DFT results

When full-Heusler Fe2TiGe (Fm-3m) is calculated with GGA-PBE, the formation energy is -0.48 eV/atom. We ran r2SCAN+rVV10 on KAlGe3O8 (P-3m1) and found that its bulk modulus is 68 GPa. We ran HSE on Li7N2F (Cm) and found that its theoretical least direct gap is 2.87 eV and its density is 1.79 g/cm³. When Mn3Fe2B2 (Amm2) is calculated with r²SCAN, the density is 6.96 g/cm³, the energy above competing phases is 72 meV/atom, the cohesive energy is 4.68 eV/atom and the states at Fermi level is 0.48 per eV per atom. We ran GGA-PBE on AgVO3 (R32) and found that its magnetic moment is 0.00 μB/atom. As measured, EuS (Fm-3m) has a volume of 26.58 Å³/atom (diffraction). When rocksalt EuS (Fm-3m) is calculated with r²SCAN, the volume is 25.3 Å³/atom. We ran r2SCAN+U on CsFeSiO4 (F-43m) and found that its density is 3.60 g/cm³. When ZrFeNi4 (F-43m) is calculated with r²SCAN, the formation energy is -0.27 eV/atom.